Simulation summary

formula  space group  case  theory  remark  result  experimental value
InAu<sub>2</sub>Al  P4/mmm, #123  -  HISS+SOC  -  calculated band-gap energy 0.00 eV  -
Ca<sub>2</sub>HfZrP<sub>4</sub>  P2/m, #10  -  BEEF-vdW  -  density of states within about 0.2 eV of the Fermi energy 0.123 states/eV per atom  -
SrAg<sub>2</sub>S<sub>2</sub>  P-3m1, #164  -  hybrid DFT (HSE06)  -  calculated smallest direct gap 1.839 eV; direction-averaged hole mass m<sub>h</sub> (harmonic mean) 0.436 m₀; Voigt–Reuss–Hill shear modulus 27.17 GPa; aggregate Young's modulus Y (VRH) 70.41 GPa; elastic constant C<sub>11</sub> 97.20 GPa; elastic constant C<sub>12</sub> 38.64 GPa  -
1T-TiS<sub>2</sub>  -  +2% uniaxial strain along [11-20]  HSE06+D3(BJ)  without LO-TO splitting  highest optical phonon frequency at Γ 407 cm^-1  -
V<sub>2</sub>Cu<sub>3</sub>Ir<sub>3</sub>  P-6m2, #187  on the lattice of V2Ru3Ir3  r²SCAN+SOC  -  density of states within about 0.2 eV of the Fermi energy 0.642 states/eV per atom  -
CoInSi  P2<sub>1</sub>/m, #11  +2% biaxial strain in the (010) plane  PET-OMat-S (machine-learned potential)  -  V/N 16.1 Å³/atom  -
LaFBr<sub>2</sub>  P6<sub>3</sub>/mmc, #194  +1.5% uniaxial strain along [11-20]  DFT (LDA)  -  elastic strain energy 1.373 meV atom⁻¹; uniaxial stress (tension positive) 1.174 GPa  -
Na<sub>3</sub>H<sub>2</sub>F  P-3m1, #164  -  DFT (PBEsol)  -  calculated band-gap energy 3.40 eV  -
Zr4Ni4AlGaSb2  I-4  -  DFT (r2SCAN)  -  V/N 18.1 Å³/atom  -
Ru2NiPdP2  P-4m2  -  DFT (r2SCAN)  -  mass per unit volume 8.764 g/cm3; mean distance to the closest neighbouring atom 2.352 Å; avg. distance from Pd to its 4 NNs 2.402 Å; avg. distance from Ni to its 4 NNs 2.327 Å  -
ZnSiO<sub>3</sub>  Amm2, #38  -  hybrid DFT (HSE06)  doubtful  direction-averaged hole mass m<sub>h</sub> (harmonic mean) 1.777 m₀  -
Ti2AlRh  P4/mmm  -  N12  -  V/N 14.8 Å³/atom  -
thortveitite-type In2Ge2O7  C2/m  +1.5% biaxial strain in the (001) plane, other dimensions held  DFT (r2SCAN)  without LO-TO splitting  highest optical phonon frequency at Γ 996 cm^-1  -
ZrS2  R-3m  -1.5% biaxial strain in the (0001) plane  HSE06+D3(BJ)  -  calculated band-gap energy 1.49 eV  ZrS2 (P-3m1): band gap = 1.68 eV (n-type)
In<sub>4</sub>AlP<sub>4</sub>Sb  Imm2, #44  -  PET-OMAD-S (machine-learned potential)  -  bulk modulus K 62 GPa  -
Fe<sub>2</sub>CoGa  F-43m, #216  -  revTPSS  -  V/N 11.2 Å³/atom  Fe2CoGa (Fm-3m): volume = 11.99 Å³/atom (diffraction)